Computed values

compound & symmetry & method & result & experiment \\
\hline
RbKNaTe3 & Amm2 & hybrid DFT (HSE06) & calculated direct band gap 1.50 eV & - \\
intermetallic TiMn2 & P63/mmc, hexagonal & DFT (r2SCAN) & average volume per atom 14.2 Å^3/atom & volume 13.38 Å³/atom (diffraction) \\
thorium protactinium nitride Th3PaN & Pm-3m, cubic & DFT (r2SCAN) & average volume per atom 25.2 Å^3/atom & - \\
potassium barium iodide K2BaI4 & I-42d, tetragonal & DFT (r2SCAN) & formation energy -1.86 eV/atom & - \\